Ruddlesden-Popper Sr₂MoO₄, +3% equibiaxial strain in (001) by vdW-DF => density of states within about 0.2 eV of the Fermi energy 0.532 states/eV per atom
FeAs in P6₃/mmc, same cell size and shape as FeSb by LDA => density of states within about 0.2 eV of the Fermi energy 1.279 states/eV per atom, mean magnitude of the group velocity on the Fermi surface 2.492 10⁵ m/s, spin polarization ratio near the Fermi energy -48.00 %, maximum atom-resolved spin moment 2.440 μ_B [experimental value: unstrained FeAs (orthorhombic MnP-type, Pnma): ordered moment = 0.5 μB (powder, for Fe, 12 K, neutron diffraction)]
Hf₂Au in I4/mmm by LDA => density of states within about 0.2 eV of the Fermi energy 0.376 states/eV per atom, mean magnitude of the group velocity on the Fermi surface 4.784 10⁵ m/s
LiOsO₃ in R3̄c, +3% equibiaxial strain in (0001) by r2SCAN+SOC => density of states within about 0.2 eV of the Fermi energy 0.439 states/eV per atom, E_strain 15.75 meV atom⁻¹, half-trace of the in-plane stress tensor (compression negative) 8.377 GPa
CrFeCo₂N₄ in Cm, -0.5% equibiaxial strain in (001) by r2SCAN => density of states within about 0.2 eV of the Fermi energy 0.686 states/eV per atom, E_strain 0.490 meV atom⁻¹, half-trace of the in-plane stress tensor (compression negative) -1.368 GPa
CuSnF₆ in R3̄, +2% strain along the [0001] axis, no transverse cell relaxation by PBE => density of states within about 0.2 eV of the Fermi energy 0.495 states/eV per atom, spin polarization ratio near the Fermi energy -100 %, maximum atom-resolved spin moment 0.757 μ_B
TaPbSe₂ in P6̄m2, under 3 GPa by PBEsol => density of states within about 0.2 eV of the Fermi energy 0.402 states/eV per atom, mean magnitude of the group velocity on the Fermi surface 4.977 10⁵ m/s, direction-averaged Drude plasma frequency 4.323 eV, Drude plasma frequency for light polarized in the basal plane 5.036 eV, ħω_p,c 2.311 eV, direction-averaged ρλ 17.92 10⁻¹⁶ Ω m²
L12 NbCo3 in Pm-3m by PBE => density of states within about 0.2 eV of the Fermi energy 0.995 states/eV per atom, mean magnitude of the group velocity on the Fermi surface 2.553 10⁵ m/s, Voigt–Reuss–Hill shear modulus 135.0 GPa, Hill-averaged Young's modulus 341.5 GPa, C11 371.9 GPa, C12 177.8 GPa
SnSSe, two-dimensional structure, same cell size and shape as WSSe by r2SCAN => density of states within about 0.2 eV of the Fermi energy 0.606 states/eV per atom
NbO₂ in I4₁/amd by TPSS => density of states within about 0.2 eV of the Fermi energy 0.241 states/eV per atom
ZrW3Si4 in Pmm2, +1.5% shear strain between [001] and [010] by PBEsol => density of states within about 0.2 eV of the Fermi energy 0.422 states/eV per atom, E_strain 1.498 meV atom⁻¹, tangential stress 2.087 GPa
NbW₂Mo in Pmmm, -0.5% equibiaxial strain in (001) by PW91 => density of states within about 0.2 eV of the Fermi energy 0.439 states/eV per atom, mean magnitude of the group velocity on the Fermi surface 7.464 10⁵ m/s